{"formula": "Cu6NiPt", "sg": "P4/mmm", "case": "+1.5% biaxial strain in the (001) plane", "xc": "PBE", "mean density of states in a window of roughly ±0.2 eV centred on EF [states/eV per atom]": 0.505, "strain energy Es [meV atom⁻¹]": 1.956, "avg. in-plane stress (+ = tension) [GPa]": 1.582}
{"formula": "In6Se7", "sg": "P2_1/m", "xc": "PBEsol", "cell volume per atom [A^3/atom]": 25.1, "measured": "In6Se7 (P21): volume 25.55 Å³/atom (diffraction)"}
{"formula": "VTaO4", "sg": "Cmmm", "case": "at 5 GPa", "xc": "r2SCAN", "remark": "doubtful", "mean density of states in a window of roughly ±0.2 eV centred on EF [states/eV per atom]": 0.362}
{"formula": "TiCu", "sg": "P-6m2", "case": "-2.4% biaxial strain in the (0001) plane", "xc": "PBEsol", "remark": "doubtful", "strain energy Es [meV atom⁻¹]": 12.80}
{"formula": "AgLiTa2O6", "sg": "Cmmm", "case": "at 6 GPa", "xc": "RPBE", "hole effective mass (harmonic mean over directions) [m_0]": 0.839}
{"formula": "Ni3InF7", "sg": "Imma", "xc": "PBE+U", "lattice parameter a [Å]": 6.920, "b-axis length [Å]": 11.13, "lattice constant c [Å]": 7.471}
{"formula": "Cu7Co2Fe3", "sg": "P-4m2", "case": "at 4 GPa", "xc": "PBEsol", "volume change [%]": -2.068}
{"formula": "SiO2", "sg": "Ima2", "case": "+2% biaxial strain in the (001) plane, other dimensions held", "xc": "non-SCC DFTB (tight binding)", "strain energy Es [meV atom⁻¹]": 5.970, "avg. in-plane stress (+ = tension) [GPa]": 2.846}